With PBE, we obtain for InGaSbAs in P3m1 (remark: doubtful) a second-order elastic constant C$_{44}$ of 21.63 GPa, a Voigt-Reuss-Hill Poisson ratio ν$_{VRH}$ of 0.281, an estimated Vickers hardness (empirical correlation) of 3.600 GPa, a longitudinal sound velocity v$_l$ (polycrystalline) of 3.841 km/s, a polycrystalline transverse sound velocity of 2.120 km/s and a Debye temperature from elastic wave velocities of 226.8 K.
With PBEsol, we obtain for trigonal As$_5$In$_6$Sb in P3m1 (remark: doubtful) a second-order elastic constant C$_{44}$ of 22.08 GPa, a Voigt-Reuss-Hill Poisson ratio ν$_{VRH}$ of 0.353, an estimated Vickers hardness (empirical correlation) of 2.594 GPa, a longitudinal sound velocity v$_l$ (polycrystalline) of 3.675 km/s, a polycrystalline transverse sound velocity of 1.751 km/s and a Debye temperature from elastic wave velocities of 190.3 K.
With PET-OMat-S (machine-learned potential), we obtain for Mn6IrPtN2 in P4/mmm a second-order elastic constant C$_{44}$ of 62.57 GPa, a Voigt-Reuss-Hill Poisson ratio ν$_{VRH}$ of 0.229, a longitudinal sound velocity v$_l$ (polycrystalline) of 4.005 km/s, a polycrystalline transverse sound velocity of 2.374 km/s and a Debye temperature from elastic wave velocities of 344.1 K.
Calculations on trigonal Al$_2$NP in P3m1 with vdW-DF yield a second-order elastic constant C$_{44}$ of 54.59 GPa.
Calculations on cubic Rh$_2$Sb in Fm$\bar{3}$m with r2SCAN yield a second-order elastic constant C$_{44}$ of 51.06 GPa, a Voigt-Reuss-Hill Poisson ratio ν$_{VRH}$ of 0.355, a longitudinal sound velocity v$_l$ (polycrystalline) of 4.999 km/s, a polycrystalline transverse sound velocity of 2.369 km/s and a Debye temperature from elastic wave velocities of 303.1 K.
Calculations on matlockite-type BaClF in P4/nmm with SevenNet-l3i5 (machine-learned potential) yield a second-order elastic constant C$_{44}$ of 15.03 GPa, a Voigt-Reuss-Hill Poisson ratio ν$_{VRH}$ of 0.318, a longitudinal sound velocity v$_l$ (polycrystalline) of 3.667 km/s, a polycrystalline transverse sound velocity of 1.896 km/s and a Debye temperature from elastic wave velocities of 218.0 K. When it is measured, the C44 is 20.4 GPa (sound velocities).
With MACE-MPA-0 (machine-learned potential), we obtain for InGaSb2 in P3m1 a second-order elastic constant C$_{44}$ of 19.80 GPa, a Voigt-Reuss-Hill Poisson ratio ν$_{VRH}$ of 0.289, an estimated Vickers hardness (empirical correlation) of 3.292 GPa, a longitudinal sound velocity v$_l$ (polycrystalline) of 3.689 km/s, a polycrystalline transverse sound velocity of 2.009 km/s and a Debye temperature from elastic wave velocities of 208.2 K.
Calculations on CuPt-ordered InGaP2 in R3m with MACE-MPA-0 (machine-learned potential) yield a second-order elastic constant C$_{44}$ of 30.65 GPa, a Voigt-Reuss-Hill Poisson ratio ν$_{VRH}$ of 0.292, an estimated Vickers hardness (empirical correlation) of 5.135 GPa, a longitudinal sound velocity v$_l$ (polycrystalline) of 5.194 km/s, a polycrystalline transverse sound velocity of 2.817 km/s and a Debye temperature from elastic wave velocities of 325.0 K.
Calculations on rhombohedral Au$_4$Li in R$\bar{3}$m with PET-MAD-S 1.6 (machine-learned potential) yield a second-order elastic constant C$_{44}$ of 15.09 GPa, a Voigt-Reuss-Hill Poisson ratio ν$_{VRH}$ of 0.395, a longitudinal sound velocity v$_l$ (polycrystalline) of 2.920 km/s, a polycrystalline transverse sound velocity of 1.217 km/s and a Debye temperature from elastic wave velocities of 159.9 K.
Calculations on cubic PdSe (palladium monoselenide) in Fm$\bar{3}$m with PBE yield a second-order elastic constant C$_{44}$ of 10.59 GPa and a Voigt-Reuss-Hill Poisson ratio ν$_{VRH}$ of 0.383.
With SevenNet-0 (machine-learned potential), we obtain for tetragonal BaHfO$_6$SnSr in P4/nmm a second-order elastic constant C$_{44}$ of 81.64 GPa.
Calculations on rhombohedral AlN$_2$Y in R$\bar{3}$m with PET-OMat-S (machine-learned potential) yield a second-order elastic constant C$_{44}$ of 94.46 GPa, a Voigt-Reuss-Hill Poisson ratio ν$_{VRH}$ of 0.303, a longitudinal sound velocity v$_l$ (polycrystalline) of 7.414 km/s, a polycrystalline transverse sound velocity of 3.939 km/s and a Debye temperature from elastic wave velocities of 579.8 K.
Calculations on hexagonal NbP$_3$Ta$_2$ in P$\bar{6}$ with PET-OMat-S (machine-learned potential) yield a second-order elastic constant C$_{44}$ of 70.02 GPa.
With MACE-MPA-0 (machine-learned potential), we obtain for rhombohedral Al$_2$B$_6$Ru in R$\bar{3}$m a second-order elastic constant C$_{44}$ of 17.89 GPa and a Voigt-Reuss-Hill Poisson ratio ν$_{VRH}$ of 0.403.
Calculations on Hf2Zr3Al in R32 with PET-OMat-S (machine-learned potential) yield a second-order elastic constant C$_{44}$ of 42.55 GPa.
Calculations on rhombohedral N$_4$Nb$_2$TaZr in R$\bar{3}$m with MACE-MPA-0 (machine-learned potential) yield a second-order elastic constant C$_{44}$ of 137.9 GPa.